Calculated properties

Task: estimate the HSE06 hybrid DFT result for Sr2CaWO6 in P21/c.
Answer: net magnetic moment μ 0.0 μB/atom

Q: What does r2SCAN meta-GGA give for the (031) surface plane of Ba2MgCu2 in Immm?
A: The E_surf is 0.4 J m⁻².

Task: estimate the r2SCAN+rVV10 result for ZnIn4P4S in R3m.
Answer: net magnetic moment μ 0.0 μB/atom

Q: What does r2SCAN meta-GGA give for pyrochlore Eu2Mo2O7?
A: The largest local moment is 6.28 μ_B, the net magnetization is 1.31 T, the magnitude of the spin polarisation P at the Fermi energy is 100 % and the energy change from FM to the most stable non-FM ordering is 8 meV per magnetic atom.

Q: What does r2SCAN meta-GGA give for AgBiOTe in P4/nmm?
A: The net magnetic moment μ is 0.0 μB/atom.

Task: estimate the r2SCAN meta-GGA result for Zr2BeSi in Amm2.
Answer: volume per atom 17 Å³/atom

Task: estimate the r2SCAN meta-GGA result for the (013) surface of inverse spinel NiFe2O4 in Imma.
Answer: E_surf 1.6 J m⁻²

Task: estimate the r2SCAN meta-GGA result for the (010) surface plane of Cu2CdSiTeS3 in Cm.
Answer: H2 adsorption energy ΔE_ads in the molecular state from r2SCAN -0.07 eV

Q: What does r2SCAN meta-GGA give for RbLiCdO2 in C2/m?
A: The net magnetic moment μ is 0.0 μB/atom.

Task: estimate the r2SCAN+rVV10 result for Cs2GeTe3 in C2/m.
Answer: computed bandgap energy 0.9 eV

Task: estimate the DD-r2SCANH result for TlSmW2O8 in C2/m (remark: 4f levels left out).
Answer: excess of the smallest direct bandgap over the fundamental bandgap at the DD-r2SCANH level 0.09 eV

Q: What does r2SCAN meta-GGA give for iron ditelluride in Pa-3?
A: The E_form is 0.0 eV atom⁻¹.
Experimentally, FeTe2 (ε, Pnnm) has a formation enthalpy of -17.3 kcal/mol (298 K).

Task: estimate the r2SCAN+rVV10 result for the neutral In vacancy (V(In)) in In3AsSe6 in P-1 (at the In-rich extreme).
Answer: ΔEf 2.5 eV

Task: estimate the the study of a defect (r2SCAN+rVV10, against HSE06's band edges) result for interstitial Na in CdSnAsP in I212121.
Answer: E_f(defect) at EF = (EV + EC)/2 for the most favorable chemical potentials 0.66 eV and ΔEf of the interstitial (EF at mid-gap, μ of the pure element) -0.39 eV

Q: What does HSE06+D3 give for SnMoO2 in C2/m?
A: The computed bandgap energy is 0.0 eV.

Task: estimate the r2SCAN+rVV10 result for CuAlTeS in I2_12_12_1.
Answer: shear modulus 30 GPa and elastic modulus 80 GPa

Q: What does band alignment in G0W0 (on r2SCAN's bands) give for the (110) surface plane of Rb2HgSe2 in Pbam (atoms: as cut)?
A: The G0W0 ionization potential is 4.88 eV and the G0W0 electron affinity is 1.28 eV.

Task: estimate the r2SCAN meta-GGA result for Pb2Y2O7 in Fd-3m.
Answer: net magnetic moment μ 0.0 μB/atom

Task: estimate the G0W0 from HSE06 with spin-orbit coupling result for In6SnBr8 in R-3 (start: HSE06).
Answer: computed bandgap energy 3.6 eV

Task: estimate the r2SCAN meta-GGA result for bismuth tetroxide in C2/c.
Answer: net magnetic moment μ 0.0 μB/atom

Task: estimate the r2SCAN meta-GGA result for Ca2Pd6Sb in R-3m.
Answer: shear modulus 36 GPa and elastic modulus 98 GPa

Task: estimate the G0W0 from r2SCAN, before the exciton result for Ga2MoO6 in P4_2/mnm.
Answer: computed G0W0 band gap without excitonic effects 2.04 eV

Task: estimate the r2SCAN meta-GGA result for rubidium rhodizonate in C2/m.
Answer: volume per atom 14 Å³/atom
In experiments on it, the volume is 13.95 Å³/atom (223 K, diffraction).

Task: estimate the r2SCAN meta-GGA result for the (101) surface plane of CePd2Sn3 in Pbcm.
Answer: WF 4.0 eV

Q: What does r2SCAN meta-GGA give for Y4As3Se in I4/mmm?
A: The density is 5.60 g/cm^3, the E_compound − E_competing phases is 1 meV atom⁻¹, the cohesive energy (E_coh) is 5.38 eV atom⁻¹ and the DOS(EF) is 0.21 per eV per atom.

Q: What does r2SCAN+U give for DyVO3 in Pnma (remark: 4f moments left out)?
A: The net magnetic moment μ is 0.0 μB/atom.

Q: What does r2SCAN meta-GGA give for YTeF in Cmcm?
A: The density is 5.24 g/cm^3, the E_compound − E_competing phases is 33 meV atom⁻¹ and the cohesive energy (E_coh) is 5.33 eV atom⁻¹.

Task: estimate the HSE06 hybrid DFT result for Ag8MnGa7O16 in C2/m.
Answer: net magnetic moment μ 0.1 μB/atom

Q: What does HSE06 hybrid DFT give for TlV2SbO8 in Pnma?
A: The computed Eg^dir is 4.36 eV, the density is 4.94 g/cm^3 and the E_compound − E_competing phases is -33 meV atom⁻¹.

Task: estimate the r2SCAN+rVV10 result for Cu3SbS4 in Pmn2_1.
Answer: density 4.79 g/cm^3, E_compound − E_competing phases 24 meV atom⁻¹, cohesive energy (E_coh) 3.74 eV atom⁻¹ and DOS(EF) 0.03 per eV per atom
In the lab, Cu3SbS4 (famatinite, I-42m) shows a density of 4.635 g/cm³ (300 K).

Task: estimate the r2SCAN meta-GGA result for Sr2ZnGe2O7 in P-42_1m.
Answer: volume per atom 15 Å³/atom
As measured, it has a volume of 14.84 Å³/atom (diffraction).

Q: What does r2SCAN+rVV10 give for YIn3N4 in Cm?
A: The shear modulus is 43 GPa and the elastic modulus is 118 GPa.